GaCd2LiS4 (I-42m), -1.5% biaxial strain in the (001) plane by DFT-HSE06 (remark: without LO-TO splitting) -> highest zone-center phonon 345 cm-1
NaSr2O6I (R-3) by DFT (LDA) (remark: without LO-TO splitting) -> highest zone-center phonon 697 cm-1 [measured: NaSr2O6I (P21/c): highest zone-centre phonon 722 cm⁻¹ (powder, Raman)]
AlAg2Sr (R3m) by DFT-PBEsol (remark: without LO-TO splitting) -> highest zone-center phonon 255 cm-1
Sn2GeSi (C2), -1.2% uniaxial strain along [100] by PET-OMat-S (machine-learned potential) (remark: without LO-TO splitting) -> highest zone-center phonon 417 cm-1
InGa2AlSb2As2 (Cm), -3% uniaxial strain along [001] by SevenNet-0 (machine-learned potential) (remark: without LO-TO splitting) -> highest zone-center phonon 304 cm-1
CuCdScS3 (Cm), on the lattice of CuCdGaS3 by DFT-PBEsol (remark: without LO-TO splitting) -> highest zone-center phonon 406 cm-1
MgCd4Te5 (I-4m2), -3% biaxial strain in the (001) plane by PET-OMat-S (machine-learned potential) (remark: without LO-TO splitting) -> highest zone-center phonon 272 cm-1
BiTiS2 (P-6m2), on the lattice of TiBiSe2 by PET-OMat-S (machine-learned potential) (remark: without LO-TO splitting) -> highest zone-center phonon 335 cm-1